First-principles data

r²SCAN0 gives Li₂MgCl₄ (space group Imma) a computed smallest valence-to-conduction band separation at the same k-point of 8.11 eV, a density of 2.14 g/cm³ and an energy above the lowest-energy combination of other phases of -4 meV/atom.
HSE06 predicts that LiCa₃OsO₆ (space group R-3c) has a mean atomic volume of 12 Å³ per atom. Experimentally, LiCa3OsO6 (R-3c) has a volume of 12.17 Å³/atom (290 K, diffraction).
r²SCAN predicts that RuAl₃ (space group P4₂/mnm) has an enthalpy of formation of -0.5 eV per atom.
r²SCAN+U gives CuVO₃ (space group Im-3) a shear modulus of 108 GPa and a modulus of elasticity of 279 GPa.
r²SCAN+rVV10 predicts that the (111) MoFeGe surface (space group F-43m) (spin-unpolarized) has a surface energy γ of 2.8 J/m².
HSEsol predicts that Cs₂Pd₃Se₄ (space group Fmmm) has a computed smallest valence-to-conduction band separation at the same k-point of 2.15 eV, a density of 5.83 g/cm³ and an energy above the lowest-energy combination of other phases of -102 meV/atom.
r²SCAN gives RuIr₃ (space group Pm-3m) a shear modulus of 246 GPa and a modulus of elasticity of 604 GPa.
r²SCAN+U predicts that Nb₂VO₅ (space group Pca2₁) has a density of 5.71 g/cm³ and an energy above the lowest-energy combination of other phases of -8 meV/atom.